Calculations on a (10-10)-oriented surface of Mg-Ag compound MgAg (space group R-3m, rhombohedral) (5.2-Å-thick slab) with PBE (remark: doubtful) yield a density of states N(E) averaged over approximately E_F ± 0.2 eV of 0.429 states/eV per atom. Calculations on a (001)-oriented surface of Ti-Ga-Al compound Ti₃GaAl₂ (space group P2/m, monoclinic) (20.8-Å-thick slab) with PBE yield a density of states N(E) averaged over approximately E_F ± 0.2 eV of 1.022 states/eV per atom. Calculations on a (111)-oriented surface of Cu3Au-type CdPt₃ (9.2-Å-thick slab) with PBEsol yield a density of states N(E) averaged over approximately E_F ± 0.2 eV of 0.977 states/eV per atom. Calculations on the (100) surface of RuCuAl4 (space group I422) (11.9 Å film) with LDA yield a density of states N(E) averaged over approximately E_F ± 0.2 eV of 0.469 states/eV per atom. Calculations on a (111)-oriented surface of Y-Pb compound YPb₃ (space group Pm-3m, cubic) (11.3-Å-thick slab) with LDA (remark: doubtful) yield a density of states N(E) averaged over approximately E_F ± 0.2 eV of 0.770 states/eV per atom. With PW91, we obtain for a (10-10) slab of Sn-Cu compound SnCu (approx. thickness 7 Å, Bi instead of the outermost Sn) (remark: doubtful) a density of states N(E) averaged over approximately E_F ± 0.2 eV of 0.279 states/eV per atom. With optB86b-vdW, we obtain for a (110)-oriented surface of beta-NiAl (12.1-Å-thick slab) a density of states N(E) averaged over approximately E_F ± 0.2 eV of 0.470 states/eV per atom. With LDA, we obtain for a (001)-oriented surface of TiN (titanium nitride) (10.6-Å-thick slab) a density of states N(E) averaged over approximately E_F ± 0.2 eV of 0.398 states/eV per atom. With PBE, we obtain for a (100)-oriented surface of MnFeGe₂ (manganese iron germanide) (space group P2₁, monoclinic) (13.9-Å-thick slab) a density of states N(E) averaged over approximately E_F ± 0.2 eV of 0.693 states/eV per atom, a DOS spin polarization near E_F of -42.56 % and a largest on-site spin moment of 2.976 μB. Calculations on a (001)-oriented surface of rutile MoO₂ (space group P4₂/mnm, tetragonal) (6.4-Å-thick slab) with PBE yield a density of states N(E) averaged over approximately E_F ± 0.2 eV of 0.315 states/eV per atom. Calculations on a (10-10) slab of MnNbAs₂ (manganese niobium arsenide) (approx. thickness 9 Å, Bi instead of the outermost As) with PBE yield a density of states N(E) averaged over approximately E_F ± 0.2 eV of 0.758 states/eV per atom, a DOS spin polarization near E_F of -35.61 % and a largest on-site spin moment of 3.386 μB. Calculations on a (001) film of HfSi (about 8 Å thick) with PBEsol yield a density of states N(E) averaged over approximately E_F ± 0.2 eV of 0.766 states/eV per atom. With r2SCAN, we obtain for a (110)-oriented surface of NbNiSi (niobium nickel silicide) (space group F-43m, cubic) (4.0-Å-thick slab) a density of states N(E) averaged over approximately E_F ± 0.2 eV of 1.073 states/eV per atom. Calculations on a (10-10)-oriented surface of Ta₅NbN₆ (tantalum niobium nitride) (space group P-62m, hexagonal) (9.0-Å-thick slab) with PBE yield a density of states N(E) averaged over approximately E_F ± 0.2 eV of 0.440 states/eV per atom. Measurements on GdN (Fm-3m) find an ordered moment of 7 μB (film, 79.4 nm, for Gd, SQUID saturation magnetisation). Calculations on GdN (gadolinium nitride) (space group Fm-3m, cubic) with PBE yield a density of states N(E) averaged over approximately E_F ± 0.2 eV of 0.050 states/eV per atom, a DOS spin polarization near E_F of 78.88 % and a largest on-site spin moment of 7.124 μB. Calculations on a (010) film of Ba2GeSi (about 8 Å thick (on the ordered crystal's own axes)) with PBEsol yield a density of states N(E) averaged over approximately E_F ± 0.2 eV of 0.876 states/eV per atom. Calculations on TaNbWSe4S2 (space group Cm) with LDA (remark: doubtful) yield a density of states N(E) averaged over approximately E_F ± 0.2 eV of 0.252 states/eV per atom. With PBE, we obtain for a (101)-oriented surface of tetrataenite (NiFe) (16.5-Å-thick slab) a density of states N(E) averaged over approximately E_F ± 0.2 eV of 0.779 states/eV per atom, a DOS spin polarization near E_F of -57.45 % and a largest on-site spin moment of 2.810 μB. Calculations on a (001)-oriented surface of rocksalt InN (14.0-Å-thick slab) with LDA yield a density of states N(E) averaged over approximately E_F ± 0.2 eV of 0.079 states/eV per atom. With r2SCAN, we obtain for a (100)-oriented surface of SrCu₂Sb₂ (strontium copper antimonide) (space group P4/nmm, tetragonal) (6.8-Å-thick slab) (remark: doubtful) a density of states N(E) averaged over approximately E_F ± 0.2 eV of 0.401 states/eV per atom. With r2SCAN, we obtain for a (110)-oriented surface of CrB-type YGe (12.0-Å-thick slab) a density of states N(E) averaged over approximately E_F ± 0.2 eV of 0.588 states/eV per atom. With PBE, we obtain for an isolated sheet of PdTiMoS₆ (palladium titanium molybdenum sulfide) (space group Cm, monoclinic) (1L) a density of states N(E) averaged over approximately E_F ± 0.2 eV of 0.232 states/eV per atom. Calculations on a (101)-oriented surface of CoNiSi₄ (cobalt nickel silicide) (space group P4/mmm, tetragonal) (6.2-Å-thick slab) with PBEsol (remark: doubtful) yield a density of states N(E) averaged over approximately E_F ± 0.2 eV of 0.223 states/eV per atom. Calculations on the (10-10) surface of Ta2NbN3 (space group P-62m) (13.5 Å film) with PBE yield a density of states N(E) averaged over approximately E_F ± 0.2 eV of 0.389 states/eV per atom. With PBE, we obtain for the W-Mo compound WMo (space group Pmmm, orthorhombic) a density of states N(E) averaged over approximately E_F ± 0.2 eV of 0.529 states/eV per atom. Calculations on VSnS4 (space group C2/m) with PBE+D3(BJ) yield a density of states N(E) averaged over approximately E_F ± 0.2 eV of 0.435 states/eV per atom, a DOS spin polarization near E_F of 58.22 % and a largest on-site spin moment of 0.710 μB. With PBE, we obtain for the (100) surface of TiVSi2 (space group Immm) (5.1 Å film) a density of states N(E) averaged over approximately E_F ± 0.2 eV of 0.759 states/eV per atom. With optB88-vdW, we obtain for a (0001)-oriented surface of dhcp Pd (15.8-Å-thick slab) a density of states N(E) averaged over approximately E_F ± 0.2 eV of 2.340 states/eV per atom. Calculations on a (110)-oriented surface of Al-Co-Cu compound Al₂CoCu (space group P4/mmm, tetragonal) (6.0-Å-thick slab) with PBEsol yield a density of states N(E) averaged over approximately E_F ± 0.2 eV of 0.598 states/eV per atom. Calculations on the (010) surface of Ti2SiGe (space group P-6m2) (3.5 Å film) with PBEsol (remark: doubtful) yield a density of states N(E) averaged over approximately E_F ± 0.2 eV of 0.462 states/eV per atom. With PW91, we obtain for the Al-Cu compound AlCu (space group P4/mmm, tetragonal) a density of states N(E) averaged over approximately E_F ± 0.2 eV of 0.330 states/eV per atom and an average v_F of 9.483 10⁵ m/s. Calculations on a (11-20)-oriented surface of PtCoO₂ delafossite (5.6-Å-thick slab) with PBE+U yield a density of states N(E) averaged over approximately E_F ± 0.2 eV of 0.326 states/eV per atom.